Calculated properties

| Compound | Symmetry | Theory | Remark | Formation energy [eV/atom] | expt. |
|---|---|---|---|---|---|
| CdHgZr2S6 | R32, #155 | SCAN | - | -1.2 | - |
| RbAuO2 | Cmcm | GGA-PBE | doubtful: it includes the strain energy of another functional's geometry | -0.8 | - |
| LiBi8InTe14 | P2/m, #10 | MACE-MPA-0+D3(BJ) (machine-learned potential) | - | -0.3 | - |
| AlInB6N4P4 | Pm, #6 | revTPSS | doubtful: it includes the strain energy of another functional's geometry | -0.1 | - |
| Hf2GeN2O3 | Cmc21, #36 | DFT-LDA | doubtful: it includes the strain energy of another functional's geometry | -2.4 | - |
| TiMoN2 | P-3m1, #164 | GGA-PBE | doubtful: it includes the strain energy of another functional's geometry | -1.0 | - |
| In5GaPSb4As | Cm | SevenNet-l3i5 (machine-learned potential) | - | -0.2 | - |
| CsKTl2O2 | P-1 | PBEsol+D3(BJ) | doubtful: it includes the strain energy of another functional's geometry | -1.0 | - |
| InSbTe3 | C2/m | SevenNet-0 (machine-learned potential) | doubtful: it includes the strain energy of another functional's geometry | -0.2 | - |
| Nb6BiSb | Pm-3, #200 | PET-OMat-S (machine-learned potential) | - | -0.1 | - |
| CdZnGeO4 | Pmma | r²SCAN | - | -1.5 | - |
| NbV2SnO8 | Immm, #71 | r²SCAN | - | -2.5 | - |
| ordered AlP0.5Sb0.5 | R3m, #160 | GGA-PBEsol | - | -0.3 | - |
| perovskite SrTaNO2 | - | MACE-MPA-0 (machine-learned potential) | - | -2.5 | - |
| Co2Ni3Si10 | Immm, #71 | r²SCAN | - | -0.4 | - |
| ordered inverse spinel zinc orthotitanate | - | MACE-MPA-0 (machine-learned potential) | - | -2.3 | formation enthalpy -1649.8 kJ/mol (tetragonal, 298 K) |
| Li2NbOsO6 | R-3, #148 | GGA-PBEsol | - | -2.0 | - |
| LaGa2 | Imma, #74 | GGA-PBEsol | - | -0.7 | LaGa2 (P6/mmm): formation enthalpy -207 kJ/mol, or -0.7151 eV/atom (298.15 K, liquid gallium solution calorimetry) |
| CdBiS2Br | C2/m, #12 | r²SCAN | - | -0.7 | - |
| InGaNSb | P3m1, #156 | DFT-LDA | doubtful: it includes the strain energy of another functional's geometry | 0.0 | - |
| CoNi2Si6 | Immm, #71 | DFT-LDA | doubtful: it includes the strain energy of another functional's geometry | -0.5 | - |
| Sr5Sb3O12 | P-1, #2 | GGA-PBEsol | - | -2.3 | - |
| TiPdSi2 | P21/m, #11 | PW91 | doubtful: it includes the strain energy of another functional's geometry | -0.5 | - |
| Cd2HgS2Se | Cm, #8 | r²SCAN | - | -0.6 | - |